Sr4Bi3 (I-43d): theory against experiment

Lattice constant a. Calculations give 9.908 Å with DFT (LDA), 10.22 Å with DFT-PBE and 10.04 Å with DFT-PBEsol. Measurements give 10.101 Å (diffraction).

Volume. Calculations give 36.1 Å³/atom with DFT-PBEsol, 34.74 Å³/atom with DFT (LDA), 36.04 Å³/atom with PET-OMAD-S (machine-learned potential), 36.1 Å³/atom with vdW-DF-C09, 38.27 Å³/atom with PET-OMat-S (machine-learned potential), 39.27 Å³/atom with LAK, 37.98 Å³/atom with DFT-PBE, 36.84 Å³/atom with r2SCAN+rVV10, 37.31 Å³/atom with PET-MAD-S 1.6 (machine-learned potential) and 37.56 Å³/atom with DFT-r2SCAN. Measurements give 36.81 Å³/atom (diffraction).